DFT results

Hf3TaC [Pm-3m] by r2SCAN => cell volume per atom 18 Å³ per atom
CuHf₂Pd [P4/mmm] by PET-OMAD-S (machine-learned potential) => cell volume per atom 17 Å³ per atom
Ti₅W [P1̄] by SevenNet-l3i5 (machine-learned potential) => cell volume per atom 17 Å³ per atom
O₄SiSn [P222₁] by PBEsol => cell volume per atom 18 Å³ per atom
Ta3NbSe8 [R-3m] by vdW-DF-cx => cell volume per atom 22 Å³ per atom
CSi [Cmmm] by HSE06+D3(BJ) => cell volume per atom 14 Å³ per atom; vs experimental value: CSi (51-layer polytype, R3m): volume = 10.34 Å³/atom (diffraction)
KTl2InBr4 [P2/m], -1.6% biaxial strain in the (100) plane by PBEsol => cell volume per atom 35 Å³ per atom
PbS₄Sn₂Zn [Cm], +1.5% (100) biaxial strain by HSE06 => cell volume per atom 26 Å³ per atom
Au₂Cu₃ [I4/mmm], under 3 GPa pressure by PBEsol => cell volume per atom 13 Å³ per atom
AgPdSc₂ [P4/mmm] by r2SCAN+SOC => cell volume per atom 19 Å³ per atom
TiAs2O6F2 [P-3m1] by r2SCAN+D3(BJ) => cell volume per atom 14 Å³ per atom
3R graphite (C), -0.8% (0001) biaxial strain by GFN1-xTB (tight binding) => cell volume per atom 8 Å³ per atom; vs experimental value: unstrained C (R-3m): volume = 8.74 Å³/atom (diffraction)
GaRh₂Ta [P4/mmm] by AM05 => cell volume per atom 14 Å³ per atom
Be₂Se₃TeZn₂ [Pm] by r2SCAN => cell volume per atom 21 Å³ per atom
fluorite-type PtGa2 [Fm-3m], -1% uniaxial strain along [001] by PBEsol => cell volume per atom 17 Å³ per atom; vs experimental value: unstrained PtGa2 (Fm-3m): volume = 17.21 Å³/atom (diffraction)
PtSSnTe₃ [P3m1] by r2SCAN+D3(BJ) => cell volume per atom 26 Å³ per atom
AsCs₂K₂Mg₄Sb₃ [I4mm] by HSE06 => cell volume per atom 34 Å³ per atom
grossite (Al₄CaO₇) by MACE-MPA-0 (machine-learned potential) => cell volume per atom 13 Å³ per atom; vs experimental value: volume = 12.43 Å³/atom (diffraction)
Br₂CaCl₂Li₂ [Cmmm] by PBEsol+D3(BJ) => cell volume per atom 22 Å³ per atom
FH₃K₂Mg [Immm], +2% (001) biaxial strain by PBEsol => cell volume per atom 16 Å³ per atom
KLi₂RbTe₄Zr [P2] by WC => cell volume per atom 34 Å³ per atom
AlKO₄Zn₂ [I4̄2m] by MACE-MPA-0 (machine-learned potential) => cell volume per atom 13 Å³ per atom
Zn3Al [P-1] by PBEsol => cell volume per atom 15 Å³ per atom
O₃SnZn [C2/m] by rigid-ion Morse (force field) => cell volume per atom 12 Å³ per atom
Ag₃PS₄ [I4̄2m] by SevenNet-0 (machine-learned potential) => cell volume per atom 22 Å³ per atom; vs experimental value: Ag3PS4 (Pmn21): volume = 21.32 Å³/atom (diffraction)
Ag₁₀AuPt [Fmmm], +3% (100) biaxial strain by EAM (force field) => cell volume per atom 17 Å³ per atom
fluorite CaF₂, -0.75% [111] uniaxial strain by r2SCAN => cell volume per atom 13 Å³ per atom; vs experimental value: unstrained CaF2 (Fm-3m): volume = 13.58 Å³/atom (diffraction)
CuPtWZn [F4̄3m] by PET-OMAD-S (machine-learned potential) => cell volume per atom 14 Å³ per atom
Pd₂W [Immm], +1% (001) biaxial strain by r2SCAN-L => cell volume per atom 15 Å³ per atom
Ge₅S₂SnTe₄ [Cm], -1% [100] uniaxial strain by PBEsol => cell volume per atom 25 Å³ per atom
FeHfTi₂ [Immm] by HSE06 => cell volume per atom 16 Å³ per atom
CGe₃HfPbSi₂ [Cm] by MACE-MPA-0 (machine-learned potential) => cell volume per atom 21 Å³ per atom